{"formula": "RuSn2", "sg": "I4/mcm", "xc": "PBEsol", "V/N [Å^3/atom]": 19.2, "observed": "volume 19.37 Å³/atom (diffraction)"}
{"formula": "pyrite-type tin dioxide", "sg": "Pa-3", "xc": "r2SCAN+rVV10", "formation energy [eV per atom]": -1.87, "observed": "SnO2 (rutile, P42/mnm): formation enthalpy -138.8 kcal/mol"}
{"formula": "NaLa5Te8", "sg": "I-4", "xc": "PBEsol", "V/N [Å^3/atom]": 31.0}
{"formula": "strontium orthoplumbate", "sg": "Cmce", "xc": "HSE06", "V/N [Å^3/atom]": 16.0, "observed": "Sr2PbO4 (Pbam): volume 15.47 Å³/atom (diffraction)"}